Simulation summary

| Compound | Space group | Case | Theory | Remark | Result | experiment |
|---|---|---|---|---|---|---|
| CaPbTi2O6 (calcium lead titanium oxide) | P4mm | -2.4% [110] uniaxial strain | PBEsol | - | calculated minimum direct band gap 2.740 eV | - |
| manganese dioxide (MnO2) | P4_2nm | pressurized to 4 GPa | r2SCAN | - | average electron effective mass 1.27 m_e | - |
| CdMn3S4 | P-3m1 | at 1.5 GPa | PBE | - | magnetic moment per atom 0.62 μ_B/atom | - |
| rutile vanadium dioxide | P4_2/mnm | uniaxially strained by +3% along [100], zero transverse strain | PBE | - | near-Fermi-level density of states (DOS, window half-width ≈ 0.2 eV) 0.492 states/eV per atom; near-EF spin polarization 97.75 %; highest spin magnetic moment among all atomic sites 1.188 μB | - |
| BeCd4Se2Te3 | Cm | +2% [001] uniaxial strain | r2SCAN | - | strain energy per atom 1.167 meV per atom; uniaxial stress σ (positive in tension) 0.680 GPa | - |
| wurtzite aluminium phosphide | P6_3mc | uniaxially strained by +3% along [1-100], zero transverse strain | HSE06@PBE | - | calculated band gap 2.48 eV | unstrained AlP (F-43m): band gap = 2.45 eV (300 K) |
| SrNi3Pb4O12 (strontium nickel lead oxide) | R3 | - | PBE+U | - | magnetic moment per atom 0.30 μ_B/atom | - |
| Mg2CuZnO4 (magnesium copper zinc oxide) | P4mm | - | SevenNet-l3i5 (machine-learned potential) | without LO-TO splitting | highest Γ-point phonon frequency 519 cm^-1 | - |
| LiSbS2 | R-3m | +1% uniaxial strain along [11-20] | PET-OMat-S+D3(BJ) (machine-learned potential) | - | strain energy per atom 0.455 meV per atom; uniaxial stress σ (positive in tension) 0.764 GPa | - |
| zirconium germanate (ZrGeO4) | Cmmm | - | rigid-ion Morse (force field) | - | atomic volume 11.1 Å³ per atom | ZrGeO4 (I41/a): volume = 10.41 Å³/atom (diffraction) |
| Ge3Br2I4 | P-3m1 | +2% biaxial strain parallel to (0001) | optB88-vdW | - | atomic volume 36.1 Å³ per atom | - |
| CaGeCO | P3m1 | - | PBE | - | atomic volume 17.6 Å³ per atom | - |
| Sn3PO4F3 | R3 | +0.8% [1-100] uniaxial strain | PBE | - | unit-cell edge length c 4.718 Å; ρ 4.052 g/cc; mean nearest-neighbor separation 1.865 Å; minimum first-shell coordination distance d_min of F 2.120 Å; longest F–X distance (X = first-shell neighbor) 2.333 Å; mean strain normal to the load axis -0.127 % | unstrained Sn3PO4F3 (R3): a = 11.87, c = 4.69 Å (diffraction) |
| Sc6GaN7 | Immm | +1% biaxial strain in the (001) plane | PBEsol | - | strain energy per atom 3.088 meV per atom; average of the two in-plane principal stresses (tension taken as positive) 4.675 GPa | - |
| GaAlO3 (gallium aluminum oxide) | R-3 | -0.8% biaxial strain parallel to (0001) | PBEsol | - | calculated minimum direct band gap 3.981 eV | GaAlO3 (alloy, R-3c): band gap = 6.45 eV (film, XPS energy-loss onset) |
| ZrVN2 (zirconium vanadium nitride) | R-3m | pressurized to 6 GPa | PBEsol | - | atomic volume 9.9 Å³ per atom | - |